DFT results

HSE06@PBE run on BiSbSeTe2 (R3m), sheet, 1 layer (remark: doubtful) finished: electron affinity (EA) = 4.13 eV
DFT-LDA run on alpha-gallium telluride, 2D form, 1 layer finished: electron affinity (EA) = 3.73 eV
HSE06@PBE run on ZnCd2S2Se(010) slab (Imm2, no. 44), 4.1 Å film finished: electron affinity (EA) = 3.46 eV
rev-vdW-DF2 run on alpha-SnSe (Pnma), sheet, 3 layers finished: electron affinity (EA) = 3.83 eV; vs expt.: SnSe (orthorhombic (GeS-type, Pnma)): electron affinity 4.03 eV ((100) face, photoemission plus optical absorption)
r2SCAN meta-GGA run on GaIn2YN4(010) slab (Cm, no. 8), 7.1 Å film finished: electron affinity (EA) = 3.39 eV
HSE06@PBE run on lead selenide (PbSe) (Cmcm, no. 63), 2D form, 2 layers finished: electron affinity (EA) = 3.22 eV; vs expt.: PbSe (Fm-3m): electron affinity 4.2 eV
r2SCAN0 run on GaAlSc4N6(010) slab (C2/m, no. 12), 13.8 Å film finished: electron affinity (EA) = 1.58 eV
DFT-LDA run on monoclinic bismuth oxide(100) slab, 10.8 Å film finished: electron affinity (EA) = 2.15 eV
DFT-LDA run on aluminum arsenide (AlAs), (110) slab, about 12 Å thick, with P for the outermost As finished: electron affinity (EA) = 4.43 eV
PBE+D3 run on AlGa5Se6, sheet (remark: doubtful) finished: electron affinity (EA) = 3.86 eV
PBE+D3 run on aluminum phosphate (AlPO4) (P21, no. 4), (001) surface, 4.5 Å film finished: electron affinity (EA) = 2.72 eV
DFT-LDA run on monoclinic InSe (C2/m), sheet, 2 layers finished: electron affinity (EA) = 4.13 eV; vs expt.: InSe (layered, R3m): electron affinity 4.45 eV (few layers)
r2SCAN+rVV10 run on InGaSe2, sheet (remark: doubtful) finished: electron affinity (EA) = 3.58 eV
HSE06@PBE run on antifluorite potassium sulfide(111) slab, 16.6 Å film finished: electron affinity (EA) = 0.89 eV
DFT (PBEsol) run on zinc oxide (ZnO), (10-10) surface, 11.4 Å film finished: electron affinity (EA) = 4.64 eV; vs expt.: electron affinity 4.6 eV ((10-10) face)
HSE06 hybrid DFT run on Hf2N2IBr, 2D form (remark: doubtful) finished: electron affinity (EA) = 4.08 eV
HSEsol run on Mo3S4SeTe (Cm, no. 8), 2D form, 1 layer (remark: doubtful) finished: electron affinity (EA) = 3.72 eV
r2SCAN meta-GGA run on CuPt-ordered GaInAs2(11-20) slab (R3m, no. 160), 4.2 Å film finished: electron affinity (EA) = 3.60 eV
r2SCAN meta-GGA run on SnSi3(010) slab (Fmm2, no. 42), 9.6 Å film, hydrogen-capped finished: electron affinity (EA) = 3.69 eV
DFT (PBE) run on anatase hafnium oxide(001) slab (I41/amd, no. 141), 13.1 Å film finished: electron affinity (EA) = 2.32 eV; vs expt.: HfO2 (phase not stated): electron affinity 2.7 eV
r2SCAN meta-GGA run on Al2AsSb(11-20) slab (P3m1, no. 156), 8.4 Å film finished: electron affinity (EA) = 3.73 eV
HSE06@PBE run on Zn4S3Se(11-20) slab (P3m1, no. 156), 5.7 Å film finished: electron affinity (EA) = 2.99 eV
RPBE run on HgCdS2(100) slab (Pmn21, no. 31), 8.3 Å film finished: electron affinity (EA) = 4.29 eV
HSE06 hybrid DFT run on Cd2CaSrBr8, 2D form finished: electron affinity (EA) = 3.76 eV
HSE06+D3(BJ) run on Bi2O2Se (I4/mmm), (101) surface, 7.4 Å film finished: electron affinity (EA) = 2.72 eV
HSE06@PBE run on aluminum nitride (AlN), 2D form finished: electron affinity (EA) = 2.14 eV
DFT (PBE) run on AlGaO3, (100) slab, about 12 Å thick (on the ordered crystal's own axes), with In for the outermost Al finished: electron affinity (EA) = 4.13 eV
DFT (PBEsol) run on Pt3S2Se4, 2D form finished: electron affinity (EA) = 4.43 eV
DFT (PBE) run on Pb2SeTe (Pmc21), (010) surface, 7.5 Å film finished: electron affinity (EA) = 2.65 eV
HSEsol run on Zn3Hg2S5(11-20) slab (R3m, no. 160), 7.8 Å film finished: electron affinity (EA) = 4.10 eV
PBE+D3 run on phosphorus (P), Sb_P center in a sheet, under +0.8% of biaxial strain in its plane, 3.12% Sb (remark: doubtful) finished: electron affinity (EA) = 4.03 eV
HSE06 hybrid DFT run on Ba2S3 (I41md), (110) surface, 4.2 Å film finished: electron affinity (EA) = 2.07 eV